First-principles data

Formula; Space group; Case; observed; Theory; Result
Pd9Te4; P2_1/c; (011)-oriented surface; -; r²SCAN; work function Φ 4.68 eV
AlPO4; Pnma; -; AlPO4 (P3121): volume 12.86 Å³/atom (diffraction); r²SCAN+U; V/N 10.1 Å³ per atom